* Ga3AlN4 [Pmc21], +3% uniaxial strain along [100]: PBE atomic volume 11.7 Å³ per atom
* ordered In0.5Ga1.5O3 [#8], +1% biaxial strain in the (010) plane: GFN1-xTB (tight binding) atomic volume 12.0 Å³ per atom
* InGaAl2SbAs3 [#6], at 1 GPa: PBEsol atomic volume 25.2 Å³ per atom
* c-sodium thiophosphate: LDA atomic volume 19.7 Å³ per atom [lab value: Na3PS4 (P-421c): volume = 21.44 Å³/atom (300 K, diffraction)]
* β-silicon nitride, -1% uniaxial strain along [0001]: GFN1-xTB (tight binding) atomic volume 11.3 Å³ per atom [lab value: unstrained Si3N4 (P63/m): volume = 10.39 Å³/atom (150 K, diffraction)]
* SrCaHf2O6 [#65]: r2SCAN atomic volume 13.4 Å³ per atom
* alpha-germanium nitride: PET-MAD-S 1.6 (machine-learned potential) atomic volume 12.4 Å³ per atom
* ordered W0.25Mo0.75O3 [#6], +0.75% biaxial strain in the (001) plane: rev-vdW-DF2 atomic volume 12.8 Å³ per atom
* Sb2Se3 (antimony triselenide) [#71]: PET-MAD-S 1.6 (machine-learned potential) atomic volume 26.9 Å³ per atom [lab value: Sb2Se3 (Pnma): volume = 27.09 Å³/atom (diffraction)]
* Se (selenium) [#152]: LDA atomic volume 23.0 Å³ per atom [lab value: volume = 27.10 Å³/atom (diffraction)]
* breithauptite (NiSb) [P63/mmc]: LDA atomic volume 16.3 Å³ per atom [lab value: volume = 17.22 Å³/atom (diffraction)]
* WReSe4 [#187]: PBE+D3(BJ) atomic volume 19.6 Å³ per atom